Calculated properties

Cd substituting for Bi (site 2 of 2) in Bi2FeAlO6 in R3 (1 in 6) was studied in DFT-PBE, where its ΔE_sub equals 1.11 eV. A neutral O vacancy (5-fold site) in YAlO3 in Imma (40-atom cell) was studied in HSE06@PBE, where its theoretical width of the largest electronic gap close to EF equals 3.429 eV and its theoretical occupied-unoccupied gap equals 2.720 eV. Within DFT-r2SCAN, famatinite Cu3SbS4 in I-42m is found to have a DOS near EF (about ±0.4 eV) of 0.236 states/eV per atom. The (0001) face of HfC (hafnium carbide) in P6_3/mmc (4.6 Å film) was studied in DFT-r2SCAN, where its E_vac − E_VBM equals 3.90 eV. NbTaCS in Imm2 was studied in MACE-MPA-0 (machine-learned potential), where its bulk modulus equals 190 GPa. ordered Bi2Se2.5Te0.5 in C2/m was studied in PBE+D3, where its formation energy per atom equals -0.36 eV atom⁻¹. Within WC, the (100) face of SnSi2CGe2 in I-4m2 (5.5 Å film) (remark: doubtful: it includes the strain energy of another functional's geometry) is found to have a surface energy σ of 0.72 J/m². Within DFT-PBEsol, Ga substituting for Ge (site 2 of 3) in GeSi3 in R3 (1 in 6) (remark: doubtful) is found to have an average nearest-neighbor distance at the 4-coordinate dopant site of 2.417 Å. Within DFT-PBE, Ge substituting for Si in Zr3Si3N8 in R3 (1 in 6) is found to have a ΔE_sub of 1.83 eV. The (11-20) face of SnPbSTe in R3m (6.6 Å film) was studied in DFT-PBE, where its E_vac − E_VBM equals 4.44 eV. Within PBE+D3(BJ), a (001) film of KI (about 10 Å thick, with Rb for the outermost K) is found to have an electron affinity of 1.40 eV. The (010) face of IrWO5 (iridium tungsten oxide) in Amm2 (5.9 Å film) was studied in DFT-PBEsol, where its vacuum work function equals 5.35 eV. Within PBE+D3(BJ), a neutral O interstitial in W2SSe3 in P3m1 (24-atom cell) is found to have a greatest distance moved by any host atom of 0.104 Å. Within DFT-r2SCAN, the (100) face of CuZrSiAs in P4/nmm (5.5 Å film) is found to have a surface energy σ of 1.86 J/m². ordered ZnS0.5Se0.5 in P3m1 was studied in HSE06+D3(BJ)-ATM, where its theoretical band gap Eg equals 2.46 eV. Within DFT-PBE, SiGe in Iba2 is found to have a mean separation ⟨d⟩ between germanium and its 4 closest neighbors of 2.463 Å. The (11-20) face of ordered Ga0.5Al0.5N in P3m1 (4.7 Å film) was studied in DFT-PBEsol, where its E_vac − E_VBM equals 5.52 eV. Within DFT (LDA), the (10-11) face of ordered Mg0.75Cd0.25 in P6_3/mmc (11.0 Å film) (remark: doubtful: it includes the strain energy of another functional's geometry) is found to have a surface energy σ of 0.90 J/m². A neutral Ru-on-Co antisite in Mo2RuCo in P4/mmm (32-atom cell, from the pure elements) was studied in DFT-PBEsol, where its formation energy E_f equals 0.07 eV. B2NP in P3m1 was studied in DFT-PBEsol, where its cell length a equals 2.876 Å, its c-axis lattice parameter equals 4.853 Å, its mass per unit volume equals 3.183 g cm⁻³, its average nearest-neighbour interatomic distance equals 1.689 Å and its shortest interatomic distance equals 1.590 Å. Within HSE06@PBE, ordered Mg0.8Zn0.2O in Immm is found to have a theoretical minimum vertical band gap of 5.469 eV. The (110) face of ferroelectric NaNO2 (15.2 Å film) was studied in HSE06@PBE, where its E_vac − E_VBM equals 6.99 eV. The (001) surface of SrSi2 in P4332 (6.5 Å film) was studied in optB86b-vdW, where its vacuum work function equals 3.52 eV. Within rev-vdW-DF2, the (11-20) face of WC-type NbN in P-6m2 (8.7 Å film) is found to have a DOS near EF (about ±0.2 eV) of 0.554 states/eV per atom. Within GFN1-xTB (tight binding), ordered Mo0.5W0.5S2 in P-6m2 (remark: doubtful: it relaxed to a cell whose proportions differ from the given one's by over 8%) is found to have a theoretical width of the largest electronic gap close to EF of 0.935 eV and a theoretical occupied-unoccupied gap of 0.935 eV. In the lab, Mo0.5W0.5S2 (alloy, P63/mmc) shows a band gap of 1.4 eV (photoluminescence at ambient conditions). Within optB86b-vdW, Ge4S2TeSe in Pm is found to have an atomic volume of 23.4 Å^3/atom. A neutral zinc vacancy (V_Zn) in BeZnSe2 (beryllium zinc selenide) in R3m (28-atom cell, from the pure elements) was studied in DFT-PBEsol, where its formation energy E_f equals 2.91 eV. Within LAK, ordered Sn0.5Si0.5O2 in Pc (remark: doubtful: it includes the strain energy of another functional's geometry) is found to have a formation energy per atom of -2.31 eV atom⁻¹. Within rev-vdW-DF2, I substituting for Se in rock-salt PbSe in Fm-3m (25% I) is found to have a cell length a of 6.332 Å, an average nearest-neighbor distance at the 6-coordinate dopant site of 3.228 Å and a change in average atomic volume of 7.240 %. Within DFT (LDA), a two-dimensional (2D) nanosheet of ordered Zr0.5Ti0.5Se2 in P2/m (3 layers) is found to have a theoretical band gap Eg of 0.00 eV. Within DFT-PBE, SnP in I4mm is found to have a cell length a of 3.870 Å, a c-axis lattice parameter of 6.088 Å, a mass per unit volume of 5.453 g cm⁻³, an average nearest-neighbour interatomic distance of 2.638 Å and a shortest interatomic distance of 2.638 Å. When it is measured, a = 3.831, c = 5.963 Å and the density is 5.68 g/cm³ (GeP type, tetragonal, high-pressure phase quenched to ambient, powder X-ray diffraction). A two-dimensional (2D) nanosheet of CdI2-type SnSe2 (1 layer) was studied in DFT (LDA), where its E_vac − E_VBM equals 6.13 eV.